Simulation summary

Task: estimate the Boltzmann equation in PET-OMat, on a structure that the potential relaxed and DFT didn't result for Rh2Fe2As2O9 (#55) (temperature: 300).
Answer: average lattice thermal conductivity at 300 K from the Boltzmann transport equation with a machine-learned potential 6.23 W m⁻¹ K⁻¹, κL along the highest-κL direction (BTE, MLIP, 300 K) 8.01 W m⁻¹ K⁻¹, smallest principal value of the MLIP-based BTE lattice thermal conductivity tensor at 300 K 5.07 W m⁻¹ K⁻¹, ratio of largest to smallest principal lattice thermal conductivity at 300 K from the phonon Boltzmann equation with a machine-learnt potential 1.58, average isotopically pure lattice thermal conductivity at 300 K (BTE, machine-learning potential) 6.23 W m⁻¹ K⁻¹ and mean ratio of phonon linewidth to phonon frequency at 300 K from the Boltzmann equation with MLIP force constants 1.80 %

Q: What does r2SCAN+rVV10 give for ordered Cd0.25Zn0.75Se (#4)?
A: The elastic shear modulus is 24 GPa and the elastic modulus is 65 GPa.

Q: What does HSE06 hybrid DFT give for TiMg2GeO6 (#146) (temperature: 300)?
A: The largest eigenvalue of the κl tensor at 300 K (HSE06 + BTE) is 10.49 W m⁻¹ K⁻¹, the isotopically pure mean κL at 300 K (HSE06, BTE) is 10.31 W m⁻¹ K⁻¹, the τ_4ph⁻¹/τ_tot⁻¹ for heat-carrying phonons at T = 300 K (HSE06, Boltzmann equation) is 3.7 %, the phonon MFP at 50% of cumulative κL at 300 K from the HSE06 Boltzmann transport equation is 51.7 nm, the lattice contribution to the a-axis thermal conductivity at 300 K (HSE06 + BTE) is 10.49 W m⁻¹ K⁻¹ and the κph,b (300 K, HSE06 BTE) is 10.49 W m⁻¹ K⁻¹.

Q: What does Boltzmann equation in r2SCAN+U give for NiBiO4 (#109) (remark: without scattering by spins)?
A: The ratio of maximum to minimum directional lattice thermal conductivity at 300 K from the Boltzmann transport equation with r2SCAN+U is 1.56, the lowest directional κL at 300 K (r2SCAN+U, phonon BTE) is 6.53 W m⁻¹ K⁻¹ and the r2SCAN+U BTE lattice thermal conductivity κ_lat at 300 K, averaged over x, y and z is 7.74 W m⁻¹ K⁻¹.

Task: estimate the r2SCAN meta-GGA result for the NiFe(112) surface (#141).
Answer: work function 4.96 eV

Task: estimate the Boltzmann equation in r2SCAN result for trigonal Mg3Sb2 (temperature: 300).
Answer: directionally averaged lattice thermal conductivity κL at 300 K from the r2SCAN phonon BTE 1.39 W m⁻¹ K⁻¹, lattice thermal conductivity along the least conductive direction at 300 K (BTE, r2SCAN) 1.34 W m⁻¹ K⁻¹, κph anisotropy ratio (max/min, 300 K, r2SCAN-BTE) 1.11, average frequency-normalised phonon broadening at 300 K at the r2SCAN level 7.3 % and proportion of the phonon thermal conductivity due to interband tunnelling at 300 K in r2SCAN 11 %
Experiment gives it a thermal conductivity of 2.08 W/(m K) (295 K).

Q: What does r2SCANh give for InGa4Al5Sb8As2 (P2)?
A: The calculated Eg (with SOC) is 1.40 eV, the density ρ is 4.88 g/cm^3 and the decomposition energy (negative if stable) is 36 meV/atom.

Q: What does r2SCAN meta-GGA give for CdZr3O (#221)?
A: The volume per atom is 18.0 Å³ per atom.

Q: What does DFT (PBEsol) give for SnInF6 (#148)?
A: The net spin moment is 0.00 μB/atom.

Task: estimate the r2SCAN meta-GGA result for the (103) surface of HfNb2Cu (P4/nmm).
Answer: γ_surf 2.14 J m-2

Task: estimate the r2SCAN meta-GGA result for Ta6Ba3Si4O26 (#189).
Answer: volume per atom 14.0 Å³ per atom
When it is measured, the volume is 13.98 Å³/atom (diffraction).

Task: estimate the r2SCAN meta-GGA result for the (10-10) surface of Ir2B3 (P63/mmc).
Answer: work function 5.25 eV

Q: What does r2SCAN meta-GGA give for the Mg2SiTe4(001) surface (#82) (remark: may be polar)?
A: The γ_surf is 0.56 J m-2.

Task: estimate the r2SCAN+U result for NiHgO2 (#166) (temperature: 300) (remark: without scattering by spins).
Answer: r2SCAN+U Boltzmann-transport lattice thermal conductivity κl along the highest-κ direction at 300 K 29.69 W m⁻¹ K⁻¹, r2SCAN+U BTE mean phonon thermal conductivity at 300 K neglecting phonon-isotope scattering 21.94 W m⁻¹ K⁻¹, κph,a (300 K, r2SCAN+U BTE) 17.28 W m⁻¹ K⁻¹, b-axis κL at 300 K from the phonon BTE with r2SCAN+U 17.28 W m⁻¹ K⁻¹ and κL along c at 300 K (r2SCAN+U, phonon BTE) 29.69 W m⁻¹ K⁻¹

Task: estimate the r2SCAN meta-GGA result for NbTaK2O4 (#187) (carriers: electrons, per-atom: 0.05).
Answer: superconducting critical temperature Tc with 0.05 added electrons per atom in r2SCAN 25.9 K, Tc (anisotropic, r2SCAN, 0.05 e⁻/atom doping) 27.8 K, λ (r2SCAN, electron doping of 0.05 e/atom) 1.79 and r2SCAN logarithmically averaged phonon energy ħω_log with 0.05 added electrons per atom 14.3 meV

Task: estimate the r2SCAN meta-GGA result for the Zr4CN(100) surface (#109).
Answer: work function 3.30 eV

Q: What does r2SCAN meta-GGA give for Zn4CuNi3 (#139)?
A: The volume per atom is 11.8 Å³ per atom.

Task: estimate the vdW-DF3-opt2 result for GeTe3 (#166).
Answer: density ρ 6.56 g/cm^3 and N(EF) 0.644 per eV per atom

Task: estimate the r2SCAN meta-GGA result for Os3TiB8 (#194).
Answer: net spin moment 0.00 μB/atom

Task: estimate the r2SCAN meta-GGA result for Zn3TeO6 (R-3).
Answer: bulk modulus B 138 GPa

Q: What does r2SCAN+rVV10 give for InPt2Hf2Sb (#122)?
A: The calculated bandgap energy is 1.02 eV.

Q: What does a photodiode's simulation (drift-diffusion, with HSE06's gap and AMSET on r2SCAN's bands) give for Zn6Ge5SiAs12 (#82)?
A: The photodiode f_3dB is 164.45 GHz, the bandwidth-efficiency product is 164.20 GHz, the photocurrent density at saturation is 19678.9 A/cm² and the QE at 630 nm is 100 %.

Q: What does r2SCAN meta-GGA give for Al17P6 (#115)?
A: The bulk modulus B is 86 GPa.

Task: estimate the r2SCAN+rVV10 with independent particles and HSE06's gap, at 1550 nm result for TiRuTe (F-43m) (gap: HSE06, wavelength: 1550, thickness: 500).
Answer: real part of the refractive index at 1550 nm (provided the direct gap exceeds the photon energy) 4.11 and Δn at 1550 nm (for hν < direct Eg) 0.000

Task: estimate the r2SCAN meta-GGA result for MnFeSi2 (Fm-3m).
Answer: density ρ 6.70 g/cm^3, decomposition energy (negative if stable) 131 meV/atom, atomization energy per atom 4.51 eV per atom and N(EF) 0.56 per eV per atom

Task: estimate the r2SCAN meta-GGA result for MgTiF6 (R-3).
Answer: net spin moment 0.00 μB/atom

Q: What does PBE0 give for ReErO5 (#20) (remark: 4f moments left out)?
A: The net spin moment is 0.00 μB/atom.

Q: What does r2SCAN meta-GGA give for the (213) surface of RuAl3 (I4/mmm)?
A: The work function is 4.23 eV.

Task: estimate the r2SCAN+rVV10 result for ordered Ga0.25Al0.75As (#156).
Answer: net spin moment 0.00 μB/atom

Task: estimate the r2SCAN+rVV10 result for the In2HgTe4(21-31) surface (#146).
Answer: γ_surf 0.42 J m-2

Q: What does phonons at Γ and the response to a field (r2SCAN+rVV10) give for In5CsTe8 (#3) (temperature: 600, bands: hse06, carriers: holes, doping: 19)?
A: The static dielectric constant εs (AMSET input) is 10.5 and the effective polar optical phonon energy is 12 meV.

Q: What does AMSET without the carriers' screening of phonons (r2SCAN's bands fitted to HSE06's, with spin-orbit coupling) give for HgCu2SiTe4 (#31)?
A: The p-type carrier mobility at 600 K computed with AMSET is 45 cm²/(V s), the peak thermoelectric power factor (PF) for holes calculated with AMSET at 600 K is 16.3 μW/(cm K²), the thermoelectric power from AMSET for 10¹⁹ holes/cm³ at 600 K is 344 μV K⁻¹, the maximum p-type thermoelectric figure of merit at 600 K (assumed κL) is 0.61, the hole mobility μh at 600 K along the second-highest-mobility axis (AMSET) is 48 cm²/(V s) and the Fröhlich scattering rate for holes in the pristine material at 600 K is 68.7 per ps.